Ta2PdS6 (#12), +3% equibiaxial strain in (100) by N12 (remark: doubtful: the gap is so narrow that the bands may be crossed or inverted) => calculated direct band gap 0.481 eV
CdP2 (Pna21) by LDA => calculated direct band gap 1.606 eV; vs lab value: CdP2 (P43212): band gap = 2.02 eV (single crystal, 293 K)
HfSn3O8 (#3) by r2SCAN => calculated direct band gap 3.112 eV
PbGeSi4N8 (I-4) by LDA => calculated direct band gap 2.192 eV
AgAl3As2Se2 (#115) by HSE06 => calculated direct band gap 2.080 eV, hole effective mass m_h* harmonically averaged over directions 0.390 mₑ
bismuth tungstate (#12) by GW (G0W0@r2SCAN) => calculated direct band gap 3.386 eV
Be2Mg3Se2Te3 (#160), lattice parameters set to Be2Cd3Se2Te3 values by HSE06 => calculated direct band gap 2.168 eV
Pb4CdS2Te3 (#8), under 2 GPa by HSE06 => calculated direct band gap 1.112 eV
Rb2Al2BiAsH2 (#6), -1.6% [010] uniaxial strain by PBEsol => calculated direct band gap 1.243 eV
Pb5SSe4 (I4/m) by HSE06 => calculated direct band gap 0.693 eV
α-beryllium iodide (#72) by LDA (VWN) => calculated direct band gap 3.953 eV
C10H10Br2N2Pd (#12), -1% equibiaxial strain in (100) by HSE06 => calculated direct band gap 3.652 eV
RbCuF6 (R-3), on the lattice of CsCuF6 by HSE06 (remark: doubtful: two programs disagree under PBEsol) => calculated direct band gap 2.919 eV
Cu2HgSiS4 (#121), under 6 GPa by HSE06 => calculated direct band gap 1.853 eV, hole effective mass m_h* harmonically averaged over directions 0.587 mₑ
InAl5PAs5 (#25) by HSE06 => calculated direct band gap 2.049 eV
gold(III) chloride (#14), uniaxially strained by -1.5% along [100], zero transverse strain by GW (G0W0@r2SCAN) => calculated direct band gap 3.665 eV
H8P2ClF (#216) by DSH => calculated direct band gap 7.896 eV
CsK2F3 (#164) by HSE06 => calculated direct band gap 7.787 eV, VRH shear modulus G 14.85 GPa, Young's modulus (Voigt–Reuss–Hill average) 37.53 GPa, elastic stiffness c11 45.22 GPa, elastic stiffness c12 16.03 GPa, elastic stiffness c13 18.40 GPa
B6PBi3Sb2 (#156) by HSE06 => calculated direct band gap 0.582 eV
MgHg2ZnTe4 (#160) by SCAN+rVV10 => calculated direct band gap 0.195 eV
SnPt2S4Se2 (#156), -0.75% equibiaxial strain in (0001) by HSE06+D3 => calculated direct band gap 1.797 eV, E_strained − E_unstrained 1.576 meV atom⁻¹, average in-plane normal stress (+ tensile, − compressive) -1.493 GPa
SiBi4Te7 (#164), -1.5% equibiaxial strain in (0001) by HSE06 => calculated direct band gap 1.022 eV
In5AlP6 (#6), lattice parameters set to In5AlAs6 values by r2SCANh => calculated direct band gap 1.222 eV
C10H16N2O2 (#2), under 1 GPa by DD-RSH-CAM => calculated direct band gap 5.991 eV